Simulation summary

## InNbO4 (P-4m2, No. 115)
PBE results
mean atomic volume: 12 Å^3/atom
experiment: InNbO4 (P2/c): volume = 11.96 Å³/atom (diffraction)

## CoNiAl2 (P2/m, No. 10)
PBEsol results
mean atomic volume: 12 Å^3/atom

## Sr2HfTiO6 (P4/mmm), at 6 GPa
MACE-MPA-0 (machine-learned potential) results
mean atomic volume: 13 Å^3/atom

## Ca2TiMnO6 (P4/mmm, No. 123), at 8 GPa
SevenNet-l3i5 (machine-learned potential) results
remark: not the ground state
mean atomic volume: 11 Å^3/atom

## Ba2FeNbO6 (Amm2, No. 38), -0.8% biaxial strain in the (001) plane
PBE results
mean atomic volume: 14 Å^3/atom

## Sr2CuO2Br2 (I4/mmm, No. 139), +0.75% uniaxial strain along [001]
r2SCAN+D3(BJ) results
mean atomic volume: 20 Å^3/atom
experiment: unstrained Sr2CuO2Br2 (I4/mmm): volume = 19.50 Å³/atom (diffraction)

## Bi2Se (I4_1/amd, No. 141), +1.5% uniaxial strain along [001]
PET-MAD-S 1.6 (machine-learned potential) results
mean atomic volume: 32 Å^3/atom

## Pb3Zn2SeTe4 (C2/m, No. 12), +0.8% uniaxial strain along [100]
PET-MAD-S 1.6 (machine-learned potential) results
mean atomic volume: 33 Å^3/atom